According to WC, CsAg2I3 [Immm, #71] has a mean atomic volume of 36.9 A^3/atom. Experiment gives CsAg2I3 (Pnma) a volume of 39.52 Å³/atom (diffraction).

According to rVV10, TaPt2SSe5 [P3m1, #156] (remark: without LO-TO splitting) has an ω_max(Γ) of 301 cm^-1.

At the SevenNet-l3i5 (machine-learned potential) level, ordered RbNa0.5Li0.5Te [P-4m2, #115] (remark: without LO-TO splitting) shows an ω_max(Γ) of 221 cm^-1.

According to PET-OMat-S (machine-learned potential), GaGeSb2 [R-3m, #166] has a lowest zone-center optical phonon frequency (negative if imaginary) of 85.48 cm^-1.

At the HSE06 level, Cs2KZrOH5 [I4mm, #107] (-1% axial strain in the [100] direction) shows a calculated energy gap of 3.07 eV.

According to r2SCAN, Mo4W5 [P-3m1, #164] ([1-100], [0001] shear strain component = +4.5%) has a calculated energy gap of 0.00 eV.

According to LMBJ, B2CSe [I-42d] has a hole effective mass (harmonic mean over directions) of 0.387 m₀.

According to PBEsol, Ba3Hf2O7 [I4/mmm, #139] (under biaxial strain of +0.75% in the (100) plane) has a mean atomic volume of 15.7 A^3/atom.

At the r2SCAN level, VRu2Zn [Fm-3m, #225] (under an applied pressure of 10 GPa) shows a mean atomic volume of 12.8 A^3/atom.

At the HSE06 level, NbFePt2 [P4/mmm] (on the lattice of NbZnPt2) (remark: without LO-TO splitting) shows an ω_max(Γ) of 202 cm^-1.

At the MS0 level, Pb2Fe2OS2F2 [I4/mmm, #139] (under an applied pressure of 6 GPa) shows a magnetization M of 0.86 μB/atom.

According to r2SCAN, ordered Ba2ZnSb1.5P0.5 [Cm, #8] has an E_f of -1.07 eV/atom.